Simulation summary

BaLaFeRuO6 (space group I-4) by mBEEF -> average DOS within approximately ±0.2 eV of the Fermi level 0.230 states/eV per atom, spin polarization near E$_F$ -100 %, largest local magnetic moment (spin contribution) 3.961 Bohr magnetons
PdPt$_2$Si$_4$ (space group R-3m, No. 166) by MACE-MPA-0 (machine-learned potential) -> formation energy per atom -0.49 eV/atom
Ni2BiSbO8 (space group Imm2) by GGA-PBEsol -> magnetization M 0.15 Bohr magnetons per atom
NiIn (space group Cmmm), at 9 GPa by TM -> theoretical bandgap energy 0.00 eV
SrCaAs$_4$ (space group C2/m, No. 12) by AM05 (remark: doubtful: it includes the strain energy of another functional's geometry) -> formation energy per atom -0.62 eV/atom
caesium lead bromide (space group P4/mbm, No. 127), -3% axial strain along [001] at fixed cross-section by GGA-PBEsol -> hole effective mass (harmonic mean over directions) 0.166 m0, strain energy E$_s$ 6.679 meV per atom, σ (uniaxial, tension positive) -1.876 GPa; vs measured: unstrained CsPbBr3 (Pnma): hole mass 0.26 m_e (angle-resolved photoelectron spectroscopy)
TaNbO5 (space group Cm), +1.5% shear strain between [001] and [010] by MACE-MPA-0 (machine-learned potential) -> strain energy E$_s$ 0.346 meV per atom, σ$_{shear}$ 0.385 GPa
Na2SiSe3 (space group Cmc21), -1% biaxial strain in the (001) plane by HSE -> theoretical minimum direct band gap 3.445 eV, hole effective mass (harmonic mean over directions) 1.007 m0, strain energy E$_s$ 1.251 meV per atom, mean in-plane normal stress in the tension-positive convention -0.575 GPa